crystal  space group  system  theory  remark  result  lab value
Al2O3  R-3  -  GGA-PBEsol  -  lattice parameter a 4.816 Å; cell parameter along the c axis 13.44 Å  -
hafnium tungsten carbide (HfWC)  P3m1  -  PW91  -  DOS within ~0.2 eV of E_F 0.347 states/eV per atom; average v_F 2.234 10⁵ m/s  -
indium arsenide  -  neutral arsenic vacancy defect, 32-atom cell  HSE06+D3(BJ)  doubtful  net μ_spin per cell 1 μB  -
(110) boron nitride surface  F-43m  3.8 Å film  HSE06@PBE  -  calculated energy band gap 1.93 eV  bulk BN (zincblende, F-43m): band gap 6.4 eV (300 K, indirect)
CoNiGeSi  Pmm2  -  GGA-PBEsol  -  lattice parameter a 2.961 Å; lattice constant b 3.352 Å; cell parameter along the c axis 4.749 Å; D_calc 7.692 g/cm^3; average nearest-neighbor distance 2.350 Å; shortest interatomic distance 2.326 Å  -
(110) LaNO4 surface  I4_1/amd  10.0 Å film  PBE0@PBE  -  calculated energy band gap 6.06 eV  -
(010) TiTaSiGe surface  Cm  7.1 Å film  GGA-PBEsol  -  DOS within ~0.2 eV of E_F 0.815 states/eV per atom  -
CoAgAl2 intermetallic  P4/mmm  (110) surface, 4.0 Å film  LDA  -  DOS within ~0.2 eV of E_F 0.723 states/eV per atom; largest atomic spin magnetic moment 0.125 μB  -
indium aluminum gallium nitride (In9AlGa2N12)  P31m  -  GFN1-xTB (tight binding)  -  arithmetic mean of the Voigt and Reuss shear moduli 31.49 GPa; E_Hill 83.65 GPa; highest Γ-point phonon frequency of the simulation cell 488.6 cm⁻¹; mixing enthalpy with respect to P3m1 In3AlN4 and P3m1 In3GaN4 -7.592 meV per atom  -
CuPt-ordered InGaSb2  R3m  -  GGA-PBE  -  lattice parameter a 4.534 Å; cell parameter along the c axis 22.25 Å  -
boron arsenide  P6_3/mmc  -  r²SCAN  doubtful: so small a gap may close between the k-points  calculated energy band gap 0.03 eV  BAs (zincblende, F-43m): band gap 1.83 eV (single crystal, UV-Vis transmission)
Mn3Co intermetallic  Pm-3m  -  PET-OMat-S (machine-learned potential)  -  bulk elastic modulus 144 GPa  -
(11-20) Pb3SSeTe surface  P3m1  6.5 Å film  GGA-PBEsol  -  surface formation energy 0.49 J/m^2  -
tungsten molybdenum nitride (WMoN2)  P6_3/mmc  -  GGA-PBEsol  -  lattice parameter a 2.832 Å; cell parameter along the c axis 11.43 Å  -
calcium tin sulfide (CaSn3S4)  Pm-3m  -  GGA-PBEsol  -  D_calc 4.648 g/cm^3; average nearest-neighbor distance 2.861 Å; lattice parameter a 5.722 Å; average distance d_avg from S to the 6 nearest atoms 2.861 Å  -
(110) cubic boron phosphide surface  -  7.9 Å film  LDA  -  electron affinity χ 5.44 eV  -
In6AlGaP2Sb6  Imm2  -  PET-MAD-S 1.6+D3(BJ) (machine-learned potential)  -  bulk elastic modulus 50 GPa  -
W4Se7S  -  Sb substituting for W (next to 6 Se) in a sheet, 25% Sb  GGA-PBEsol  doubtful  work function 4.98 eV  -
Sn3C2Ge  P3m1  -  GGA-PBE  -  DOS within ~0.4 eV of E_F 0.200 states/eV per atom  -
GaAlNAs  P3m1  (11-20) surface, 3.6 Å film  GGA-PBE  doubtful: it includes the strain energy of another functional's geometry  surface formation energy 0.17 J/m^2  -
niobium titanium oxide (NbTiO4)  I-4m2  -  HSE03  -  calculated energy band gap 0.00 eV  -
tantalum niobium nitride (TaNbN2)  P-6m2  (11-20) surface, 5.9 Å film  GGA-PBE  -  DOS within ~0.2 eV of E_F 0.613 states/eV per atom  -
NbSSe  -  sheet  PW91  doubtful  DOS within ~0.4 eV of E_F 0.701 states/eV per atom  -
Ga3AlO6  R3  Si substituting for Ga (site 2 of 3), 1 in 12  GGA-PBEsol  -  substitution energy E_sub 0.09 eV  -
PdNiSi2  P21/m  In substituting for Pd, 1 in 8  GGA-PBE  -  substitution energy E_sub 2.94 eV  -
scandium tantalum germanide (ScTaGe4)  F222  (110) surface, 8.9 Å film  PET-OMat-S (machine-learned potential)  -  surface formation energy 1.41 J/m^2  -
Mg3Zn2O5  R-3m  F substituting for O (next to 6 Mg), 20% F  GGA-PBEsol  -  average bond length at the dopant site (6 nearest neighbors) 2.390 Å; volumetric strain based on volume per atom 24.92 %  -
nickel tungstate  P2/c  -  LDA  not the ground state  largest atomic spin magnetic moment 1.491 μB  ordered moment 2.25 μB (for Ni, by neutron diffraction, on a single crystal)
LiAg2Cd intermetallic  P4/mmm  -  GGA-PBEsol  -  ΔE_f -0.15 eV atom⁻¹  -
Fe3Pd  Cmmm  (010) surface, 4.2 Å film  MEAM (force field)  -  surface formation energy 1.74 J/m^2  -
rutile-type silica  -  oxygen-site phosphorus, under +1% of biaxial strain in the (001) plane, 1 in 16  GGA-PBE  -  net μ_spin per cell 1 μB; largest atomic spin magnetic moment 0.295 μB  -
Cs2PbGeI6  P4/m  -  PBE0  -  calculated energy band gap 2.27 eV  -